First-principles data

With GGA-PBEsol, we obtain for vacancy-ordered double perovskite Br₆Rb₂Sn (on the lattice of K2SnBr6) a calculated Eg of 1.04 eV.

With HSE, we obtain for rhombohedral CaHgMg₂O₄ [R3m] (at 10 GPa) a calculated Eg of 2.73 eV.

Calculations on InGaSb2 [R-3m] with vdW-DF-cx yield a calculated Eg of 0.00 eV. As measured, Ga0.5In0.5Sb (alloy, F-43m) has a band gap of 0.34 eV.

Calculations on cubic CoPt [Pm3̄m] (on the lattice of CoFe) with revTPSS yield a calculated Eg of 0.00 eV. When unstrained CoPt (phase not stated) is measured, the band gap is 0 eV (metallic, no gap).

With DFT-LDA, we obtain for orthorhombic ordered Mg₀.₅Zn₀.₅O [Pmn2₁] (+1.6% biaxial strain in the (001) plane) a calculated Eg of 1.74 eV. In experiments on Mg0.5Zn0.5O (alloy, P63mc), the band gap is 4.5 eV (film).

Calculations on monoclinic AlAuO₁₂Sb₄ [P2/m] (-0.8% biaxial strain in the (010) plane) with r²SCAN yield a calculated Eg of 0.00 eV.

Calculations on AgNbO3 [Fd-3m] with HSE yield a calculated Eg of 2.41 eV. When AgNbO3 (phase not stated) is measured, the band gap is 2.86 eV.

Calculations on tetragonal Ba₂FeO₆Ta [P4/mmm] (+4.5% shear strain between [001] and [110]) with LAK yield a calculated Eg of 0.00 eV.

With GGA-PBE, we obtain for orthorhombic Nb₂O₈SiZr [Pmm2] (on the lattice of Nb2ZrTiO8) a calculated Eg of 0.00 eV.

Calculations on hexagonal CSi [P6̄m2] with rev-vdW-DF2 yield a calculated Eg of 0.00 eV. When CSi (4H polytype, P63mc) is measured, the band gap is 3.26 eV.

With GGA-PBE, we obtain for monoclinic Co₂OSSb₂ [Pm] a calculated Eg of 0.00 eV.

With DFT-LDA, we obtain for cubic ordered Ta₀.₅Nb₀.₅Co₂ [F4̄3m] (+2% uniaxial strain along [001]) a calculated Eg of 0.00 eV.

With HSE06@PBE, we obtain for tetragonal ordered In₀.₇₅Ga₀.₂₅P [P4̄m2] (+1.6% biaxial strain in the (001) plane, other dimensions held) a calculated Eg of 1.08 eV. Experiment gives In0.75Ga0.25P (P63mc) a band gap of 1.6 eV (nanostructure, 10 K, photoluminescence assigned to band-to-band emission).

Calculations on rhombohedral Ni₃O₆Te [R3] with HSE (remark: not the ground state) yield a calculated Eg of 2.42 eV. Experiment gives Ni3O6Te (R3) a band gap of 2.6 eV (single crystal, optical transmittance).

Calculations on rhombohedral ordered Mg₀.₄Cd₀.₆O [R3m] with rSCAN yield a calculated Eg of 0.45 eV.

With HSE, we obtain for trigonal ordered Mg₀.₂₅Zn₀.₇₅Se [P3m1] a calculated Eg of 2.46 eV.